| crystal | space group | case | method | remark | work function [eV] | observed |
|---|---|---|---|---|---|---|
| Au₂Y₃ | - | (100)-oriented slab, about 8 Å thick, with silver in place of the outermost gold | PBE | - | 3.5 | - |
| RuGe₂ | - | (111)-oriented slab, about 14 Å thick, with iridium in place of the outermost germanium | LDA | - | 5.9 | - |
| dizirconium silicide (Zr₂Si) | I4/mcm | (1 0 1) facet, 8.2 Å thick | PBE | - | 3.3 | - |
| (0 0 1) CrB-type NiZr surface | - | 8.1 Å thick | r2SCAN | - | 3.9 | - |
| (101̄0) ordered Hf₀.₅Zr₀.₅C surface | R3̄m | 4.7 Å thick | PBE | - | 3.9 | - |
| copper germanium selenide (Cu₂GeSe₃) | Cc | (0 1 0) facet, 6.0 Å thick | r²SCAN+rVV10 | - | 5.3 | - |
| cobalt metal (Co) | Fm3̄m | (1 1 1) facet, 8.1 Å thick | PBE | - | 5.0 | Co (fcc, Fm-3m): work function 5 eV |
| TiMoAlC | P-3m1 | (11-20) surface, 7.6 Å film | r2SCAN | - | 3.6 | - |
| (112̄0) NbScC₂ surface | R3̄m | 4.8 Å thick | PBE | - | 3.8 | - |
| (1 0 0) Fe₅Mn surface | P2/m | 9.6 Å thick | LDA | doubtful | 4.4 | - |
| (0 1 0) SnCuAg₂ surface | P2₁/m | 4.5 Å thick | LDA | - | 4.8 | - |
| (112̄0) hcp platinum surface | - | 8.3 Å thick | RPBE | - | 4.9 | Pt (Fm-3m): work function 5.64 eV (polycrystal, photoelectric effect) |
| iridium ditelluride (IrTe₂) | P3̄m1 | (101̄0) facet, 10.2 Å thick | optB88-vdW | - | 4.8 | IrTe2 (P-3m1): work function 5.3 eV (single crystal, (001) face, 298 K, photoemission secondary-electron edge) |
| (1 0 0) WVN₂ surface | Imm2 | 4.2 Å thick | r2SCAN | - | 4.1 | - |
| titanium monosilicide (TiSi) | - | (100)-oriented slab, about 10 Å thick, with vanadium in place of the outermost silicon | PBE | - | 3.7 | - |
| (0 0 1) CoLiAs surface | P4/nmm | 12.1 Å thick | LDA | - | 3.0 | - |
| (1 0 0) MnP-type chromium monophosphide surface | - | 10.6 Å thick | PBE | doubtful | 4.9 | - |
| (1 1 0) PbAuY surface | F4̄3m | 11.9 Å thick | rev-vdW-DF2 | - | 4.1 | - |
| zinc(II) oxide (ZnO) | - | (101̄0)-oriented slab, about 11 Å thick, with copper in place of the outermost zinc | PBE | - | 6.0 | - |
| (1 1 0) fcc calcium metal surface | - | 13.5 Å thick | PBEsol | - | 2.8 | Ca (Fm-3m): work function 2.87 eV (photoelectric) |
| (112̄0) AlB2-type Al₂Th surface | - | 4.4 Å thick | r²SCAN+rVV10 | - | 4.1 | - |
| (0 0 1) bcc elemental iron surface | - | 9.8 Å thick | PBE | - | 3.4 | work function 4.67 eV ((001) face) |
| (1 0 0) FeCo surface | Cmmm | 8.3 Å thick | PBEsol | - | 4.2 | - |
| manganese monophosphide (MnP) | Pnma | (0 0 1) facet, 8.7 Å thick | r2SCAN | doubtful | 4.9 | - |
| Nb₄SeSTe₆ | - | two-dimensional (2D) nanosheet | LDA | doubtful | 5.3 | - |
| (112̄0) RuCo surface | R3̄m | 7.7 Å thick | PBEsol | - | 4.5 | - |
| (1 0 0) Ga₃NSb₂ surface | I4̄m2 | 3.9 Å thick | r2SCAN | - | 4.5 | - |
| MnCoP | Pnma | (010) surface, 6.8 Å film | PW91 | - | 4.6 | - |
| (101̄0) 1T-palladium ditelluride surface | - | 7.1 Å thick | PBE | - | 4.8 | - |
| (1 0 0) RuWO₄ surface | Cmmm | 13.5 Å thick | r2SCAN | - | 5.8 | - |
| Ga₄Na | - | (100)-oriented slab, with a thickness of about 8 Å | r2SCAN | - | 3.9 | - |
| (1 1 0) B2 AgLi surface | - | 11.1 Å thick | r²SCAN+D3(BJ) | - | 3.5 | - |